LiCrNbO4 (P4_322, No. 95) by optB88-vdW → density of states within about 0.4 eV of the Fermi energy 0.318 states/eV per atom, near-EF spin polarization 18.38 %, maximum site-projected spin moment 2.975 μB
Heusler Co2MnGa, at 8 GPa by DFT (PBE) → total magnetic moment per atom 1.02 μB per atom; vs measured: Co2MnGa (L21 full Heusler, Fm-3m) at ambient pressure: saturation moment per atom 1 μB (single crystal, SQUID magnetometry)
Rb4MoS4 (P-43m) by PET-OMat-S (machine-learned potential) (remark: without LO-TO splitting) → highest phonon wavenumber at q = 0 (without LO–TO splitting) 347 1/cm
AlIn (Pm-3m) by r2SCAN meta-GGA → ΔEf 0.26 eV per atom
cobaltous bromide, sheet, +1.5% biaxial strain in its plane by DFT (PBEsol) → maximum site-projected spin moment 2.413 μB, energy relative to the unstrained structure 2.087 meV atom⁻¹, mean in-plane 2D stress (positive = tensile) 0.655 N/m
inverse spinel MgGa2O4 (Imma) by DFT (PBE) → G_VRH 89.35 GPa, polycrystalline Young's modulus (Hill) 228.1 GPa, Poisson's ratio (Voigt–Reuss–Hill average) 0.277, polycrystalline P-wave velocity 7.500 km/s, vt (polycrystal) 4.169 km/s
Al2SeS (P-6m2, No. 187), +1.6% biaxial strain in the (0001) plane by PET-OMat-S+D3(BJ) (machine-learned potential) → mean atomic volume 23.4 Å³/atom
YAlPAs (Pmm2, No. 25) by PW91 → average electron effective mass 0.43 m₀